Calculated properties

formula & symmetry & method & result & expt. \\
\hline
Mg2Zn6Ga intermetallic & P-3m1 & DFT (r2SCAN) & NN Zn–Zn separation 2.53 angstrom; Zn–Ga nearest-neighbor distance 2.59 angstrom; Mg–Zn nearest-neighbor distance 2.97 angstrom & - \\
C8H24N4P4 & I41/a & r2SCAN+rVV10 & energy above the convex hull 15 meV atom⁻¹; cohesive energy 4.04 eV per atom; ρ_calc 1.32 g/cm3 & - \\
thiourea (CH4N2S) & Pnma & r2SCAN+rVV10 & H–N nearest-neighbor distance 1.01 angstrom; C–N nearest-neighbor distance 1.33 angstrom; C–S nearest-neighbor distance 1.71 angstrom & - \\
gallium(II) sulfide (GaS) & R3m & hybrid DFT (HSE06) & theoretical smallest direct band-gap energy E_g,dir 2.73 eV; theoretical energy gap including spin-orbit interaction 2.33 eV & GaS (3-layer polytype, R3m): band gap 2.53 eV (nanostructure, optical); GaS (hexagonal, P63/mmc): smallest direct gap 3.05 eV \\
Cr2CoRh & I4/mmm & DFT (r2SCAN) & V/N 13 Å^3/atom & - \\
SrPbSiS4 & P21/m & r2SCAN+rVV10 & V/N 24 Å^3/atom & - \\
C6H15AgF6N3P & P-1 & r2SCAN+rVV10 & N 2p electron count per atom (filled states) 4.1; normalized first moment of the occupied N 2p projected density of states about the VBM -5.60 eV; H 1s electron count per atom (filled states) 0.6; normalized first moment of the occupied H 1s projected density of states about the VBM -6.07 eV; F 2p electron count per atom (filled states) 5.4; normalized first moment of the occupied F 2p projected density of states about the VBM -6.11 eV & - \\
Nb3PSe3 & P63/m & DFT (r2SCAN) & CIELAB lightness L* 69; colour parameter a* 0.00; CIELAB b* 2; CIELAB chroma 2 & - \\
potassium silver chloride (K4AgCl6) & P4/mnc & r2SCAN+rVV10 & K 3p electron count per atom (filled states) 6.0; normalized first moment of the occupied K 3p projected density of states about the VBM -11.95 eV; Ag 4d electron count per atom (filled states) 9.5; normalized first moment of the occupied Ag 4d projected density of states about the VBM -3.15 eV; Cl 3p electron count per atom (filled states) 5.7; normalized first moment of the occupied Cl 3p projected density of states about the VBM -1.74 eV & - \\
TlSeS2 & P1 & r2SCAN+rVV10 & V/N 28 Å^3/atom & - \\
Rb2GaB5O10·4H2O & C2221 & r2SCAN shifted to the HSE06 gap & static index of refraction (electronic only) 1.49; ε_∞ 2.23; RI at 589 nm 1.50; double refraction at long wavelengths 0.026; Δn(589 nm) 0.027; Abbe value 78 & - \\
C4H2O3 & P212121 & hybrid DFT (HSE06) & theoretical smallest direct band-gap energy E_g,dir 4.40 eV; theoretical energy gap including spin-orbit interaction 4.33 eV & - \\